Simulation summary

| Formula | Symmetry | System | Functional | Remark | Valence band maximum below the vacuum level [eV] | lab value |
|---|---|---|---|---|---|---|
| BaS2 | Cmcm | (001) surface, 6.0 Å film | GGA-PBEsol | - | 3.90 | - |
| Cd2ZnSeTe2 | Imm2 | (010) surface, 8.8 Å film | r²SCAN | - | 5.48 | - |
| SnGe4Si (100) surface | Imm2, #44 | slab thickness 6.1 Å, H-passivated | GGA-PBEsol | - | 4.57 | - |
| Cu2InGaO4 | P-3m1 | (10-10) surface, 10.9 Å film | rSCAN | - | 5.15 | - |
| CdScInO4 (11-20) surface | R3m, #160 | d_slab = 7.0 Å | HSE06+D3(BJ) | - | 6.53 | - |
| MoS2 (molybdenum(IV) sulfide) | - | free-standing 2D crystal | GGA-PBE | - | 5.98 | - |
| Al3PAs2 (11-20) surface | P3m1, #156 | d_slab = 9.9 Å | r²SCAN | - | 5.73 | - |
| Sn2GeSeTe2 (11-20) surface | P3m1, #156 | d_slab = 8.5 Å | PW91 | - | 4.80 | - |
| ScSbSe2Te | R3m | sheet, 1 layer | SCAN | doubtful | 6.28 | - |
| Sb3AsP3I3 | - | free-standing 2D crystal | GGA-PBEsol | doubtful | 5.19 | - |
| WZ indium(III) phosphide (10-10) surface | - | d_slab = 3.6 Å | HSE06@PBE | - | 5.74 | InP (F-43m): ionisation energy = 5.75 eV |
| bulk Janus 3R-MoSSe | - | free-standing 2D crystal, number of layers: 1 | DFT-LDA | doubtful | 6.12 | - |
| ZrSiC2 | P63mc | (10-10) surface, 8.5 Å film | r²SCAN | - | 2.98 | - |
| orthorhombic germanium monosulfide | Pnma, #62 | free-standing 2D crystal, number of layers: 1 | revPBE | - | 4.82 | GeS (orthorhombic (GeS-type, Pnma)): ionisation energy = 5.7 eV (photoemission) |
| GaAl2As3 (100) surface | Imm2, #44 | d_slab = 10.2 Å | r²SCAN | - | 5.49 | - |
| wurtzite cadmium selenide (10-10) surface | - | d_slab = 7.4 Å | PBE+D3(BJ) | - | 5.74 | CdSe (P63mc): ionisation energy = 6.6 eV (photoemission threshold) |